First-principles data

[GGA-PBEsol] Ba2YTaO6 (space group P4/mmm), -2% uniaxial strain along [110]: calculated energy gap = 2.4 eV; vs lab value: unstrained Ba2YTaO6 (Fm-3m): band gap 4.6 eV (powder, diffuse reflectance)